Computed values

AuAgO2 [P21/m] (2 + 2 superlattice) was studied in r2SCAN+D3(BJ), where its density equals 9.868 g/cm³, its mean distance to the nearest neighbour equals 2.034 Å, its lattice constant a equals 6.272 Å, its lattice constant b equals 3.049 Å, its lattice constant c equals 12.11 Å and its β of the conventional cell equals 101.7 °.
In the lab, InAgTe2 (I-42d) shows a volume of 33.02 Å³/atom (diffraction). Within r²SCAN, InAgTe2 [Pmn21] is found to have a volume of 34 Å³/atom.
BaSrSn2N4 [I-4] (1 + 1 superlattice) was studied in GLLB-SC, where its calculated band gap equals 2.8 eV.
Within GGA-PBEsol, InGd3O [Pm-3m] is found to have a density of 9.184 g/cm³, a mean distance to the nearest neighbour of 2.586 Å, a lattice constant a of 4.776 Å and a mean distance from In to its 12 nearest neighbours of 3.377 Å.
PtZrSi2 [Cmcm] was studied in vdW-DF2 (remark: doubtful: it includes the strain energy of another functional's geometry), where its formation energy equals -0.5 eV/atom.
Within WC, Au2InSn [P-6m2] (1 + 1 superlattice) is found to have a volume of 22 Å³/atom.
Al3Ta2 [C2/m] was studied in GGA-PBEsol, where its volume equals 16 Å³/atom.
Pb2AuPdY4 [Pm] (1 + 1 superlattice) was studied in PET-OMAD-S (machine-learned potential), where its volume equals 25 Å³/atom.
Pt3Zn3Ta2 [Pmc21] (2 + 2 superlattice) was studied in HSE, where its calculated band gap equals 0.0 eV.
Within PET-OMat-S (machine-learned potential), ordered ScFeSi0.75Ge0.25 [Pm] is found to have a bulk modulus of 133 GPa.
Within r²SCAN, GaPdCoSr [Pmm2] (1 + 1 superlattice) is found to have a mean distance from Co to its 6 nearest neighbours of 2.501 Å.
Within HSE12s, Rb2Pb2AsBi [P3m1] (remark: doubtful) is found to have a calculated band gap of 0.4 eV.
B2SbP [Pmc21] was studied in r²SCAN, where its formation energy equals 0.0 eV/atom.
Measurements on MgGa2Se4 (defect chalcopyrite-like, tetragonal, I-4) find a band gap of 2.96 eV (powder, 300 K, UV-Vis-NIR diffuse reflectance). MgGa2Se4 [P-42m] was studied in SCAN, where its calculated band gap equals 1.6 eV.
Within r²SCAN, ordered TaSi0.5Ge1.5 [Amm2] is found to have a density of states within about 0.4 eV of the Fermi level of 0.263 states/eV per atom.
As measured, Cd0.5Ca0.5O (alloy, Fm-3m) has an optical gap of 2.83 eV. Within MS2, CdCaO2 [P4/mmm] (1 + 1 superlattice) is found to have a calculated band gap of 0.5 eV.